At the HSE06 level, Al2 As5 In3 [R3m, rhombohedral] (constrained to the In$_3$Al$_2$Sb$_5$ lattice) shows a calculated band-gap energy of 0.00 eV.

According to rVV10, C2H6Hg2O6Te2 [C2/c] (at 6 GPa) (remark: doubtful: two programs disagree under rVV10) has a calculated band-gap energy of 1.08 eV.

According to r2SCAN, orthorhombic TaNi$_3$ (-0.5% equibiaxial strain in (001)) has a calculated band-gap energy of 0.00 eV.

According to LDA, Al1 Co2 Ta2 [P4/mbm, tetragonal] (-1.5% equibiaxial strain in (001)) has a calculated band-gap energy of 0.00 eV.

At the HSE06 level, Cu3 Se2 [R32, rhombohedral] (+3.6% equibiaxial strain in (0001)) shows a calculated band-gap energy of 0.00 eV.

According to rev-vdW-DF2, Mn1 N2 Se2 [P-3m1, trigonal] (+3% equibiaxial strain in (0001)) has a calculated band-gap energy of 0.00 eV.

According to r2SCAN, Pd2 Si2 U1 [I4/mmm, tetragonal] (+3.6% biaxial strain parallel to (001), zero out-of-plane strain) has a calculated band-gap energy of 0.00 eV. When unstrained Pd2 Si2 U1 (ThCr2Si2 type, I4/mmm) is measured, the band gap is 0 eV (a metal, no gap).

At the HSE06 level, In2 S4 Sn1 [Cmcm, orthorhombic] (constrained to the Sc$_2$SnS$_4$ lattice) shows a calculated band-gap energy of 0.38 eV.

According to r2SCAN0, Cd1 Li2 Se3 Si1 Te1 [Cm, monoclinic] (pressurized to 0.5 GPa) has a calculated band-gap energy of 3.33 eV.

According to PBEsol+DMFT, As4 Mg1 Ni6 [P-6m2, hexagonal] has a calculated band-gap energy of 0.00 eV.

According to HSE06, Cu9 Mn1 Nb2 [P4/mmm, tetragonal] (constrained to the Nb$_2$MnPt$_9$ lattice) has a calculated band-gap energy of 0.00 eV.

According to SG4, Zr4GaCdC2 [P-6m2] has a calculated band-gap energy of 0.00 eV.

At the DD-r2SCANH level, Ba2 Bi1 Nb1 O6 [I4/m, tetragonal] (constrained to the Ba$_2$TlNbO$_6$ lattice) shows a calculated band-gap energy of 3.47 eV. When Ba2 Bi1 Nb1 O6 (double perovskite, R-3) is measured, the band gap is 2.8 eV (film, 300 K, UV-vis-NIR absorption).

According to r2SCAN, Ga3 Ge2 O14 Sr3 Ta1 [P321, trigonal] (+2% equibiaxial strain in (0001)) has a calculated band-gap energy of 4.16 eV.

At the HSE06 level, Cd5 Se2 Te5 Zn2 [R3m, rhombohedral] (+0.8% axial strain in the [0001] direction) shows a calculated band-gap energy of 1.03 eV.

According to HSE12s+SOC, In7 Te1 [Fm-3m, cubic] (-0.8% axial strain in the [111] direction) has a calculated band-gap energy of 0.00 eV.